First-principles data

[RPBE] marcasite-type As2Os: volume = 17.6 Å³ per atom [lab value: volume = 16.82 Å³/atom (diffraction)]
[PET-OMat-S (machine-learned potential)] rhombohedral FeNi2O6Sb (R3, no. 146), +2% equibiaxial strain in (0001): volume = 11.2 Å³ per atom
[PET-OMat-S (machine-learned potential)] monoclinic HfN6Ti5 (P2/m, no. 10), -3.6% equibiaxial strain in (001): volume = 9.6 Å³ per atom
[PBE+D3(BJ)] trigonal Ga4GeTe7 (P-3m1, no. 164): volume = 25.9 Å³ per atom
[DFT (LDA)] hexagonal ClCs6IS2 (P-6m2, no. 187): volume = 44.8 Å³ per atom
[PET-OMat-S (machine-learned potential)] orthorhombic Ba4HfO12Ti2Zr (Amm2, no. 38), -1% equibiaxial strain in (100): volume = 14.1 Å³ per atom
[DFT (r2SCAN)] In3Ga (Cmmm), -1.5% biaxial strain in the (100) plane: volume = 23.9 Å³ per atom
[PET-OMat-S+D3(BJ) (machine-learned potential)] CdMnSeTe (R3m), +2% uniaxial strain along [0001] (remark: not the ground state): volume = 29.5 Å³ per atom